First-principles data

At the GW (G0W0@PBE) level, NaLi₂F₃ in Immm shows a computed lowest direct band-gap energy E_dir of 11.85 eV. At the DFT-PBE level, Al₂PSb in R3m (+2% biaxial strain in the (0001) plane) shows a computed lowest direct band-gap energy E_dir of 0.291 eV. At the PBE+D4 level, GaAl₂N₃ in Cm (+3% uniaxial strain along [100], other dimensions held) shows a computed lowest direct band-gap energy E_dir of 2.913 eV. Experiment gives GaAl2N3 (alloy, P63mc) a band gap of 4.87 eV (film, optical transmittance and reflectance). At the DFT-HSE06 level, half-Heusler LiMgBi shows a computed lowest direct band-gap energy E_dir of 1.092 eV. Experimentally, LiMgBi (F-43m) has a band gap of 0.4 eV (antifluorite type). At the AM05 level, TlYS₂ in R3̄m (on the lattice of TlBiS2) shows a computed lowest direct band-gap energy E_dir of 2.228 eV. According to HSE06@PBE, Hf₄ZrO₁₀ in C2/m (at 10 GPa) has a computed lowest direct band-gap energy E_dir of 5.714 eV. According to DFT-HSE06, AgNbO₃ in Fd3̄m has a computed lowest direct band-gap energy E_dir of 3.130 eV. Experimentally, AgNbO3 (Pbcm) has a band gap of 2.8 eV (polycrystal, UV-vis absorption). At the DFT-HSE06 level, a freestanding sheet of Ti₂S₂SeTe (on the lattice of Zr2S2SeTe) shows a computed lowest direct band-gap energy E_dir of 0.398 eV. According to HSE06@PBE, MgZn2O3 in Cmc21 has a computed lowest direct band-gap energy E_dir of 3.594 eV. Experimentally, MgZn2O3 (alloy, P63mc) has a band gap of 3.99 eV (film, optical transmission). According to HSEsol, Ba₂YTaO₆ in P4/mmm has a computed lowest direct band-gap energy E_dir of 4.020 eV. Experimentally, Ba2YTaO6 (Fm-3m) has a band gap of 4.6 eV (powder, diffuse reflectance). At the DFT-PBE level, Ba2PbHf3O9 in P4/mmm (+1.5% biaxial strain in the (110) plane, other dimensions held) shows a computed lowest direct band-gap energy E_dir of 3.308 eV. At the r2SCAN+D3(BJ) level, zinc-blende CdTe in F-43m (+0.5% uniaxial strain along [111]) shows a computed lowest direct band-gap energy E_dir of 1.220 eV. In experiments on unstrained CdTe (F-43m), the band gap is 1.45 eV (bulk). According to PBE0@PBE, HfSnC₂O₈ in I4̄m2 (at 1.5 GPa) has a computed lowest direct band-gap energy E_dir of 6.056 eV. At the r2SCAN+rVV10 level, GaAlSb₂ in Cm (+1.6% uniaxial strain along [001]) shows a computed lowest direct band-gap energy E_dir of 0.672 eV. At the DFT-PBEsol level, BiNbO₄ in Cmmm (at 16 GPa) shows a computed lowest direct band-gap energy E_dir of 0.928 eV. Experiment gives BiNbO4 (P-1) an optical gap of 3.36 eV (at an unstated temperature, by diffuse reflectance, on a polycrystal). According to DFT-PBEsol, a freestanding sheet of WMoS₄ (-1.5% uniaxial strain along a shortest lattice vector) has a computed lowest direct band-gap energy E_dir of 1.833 eV.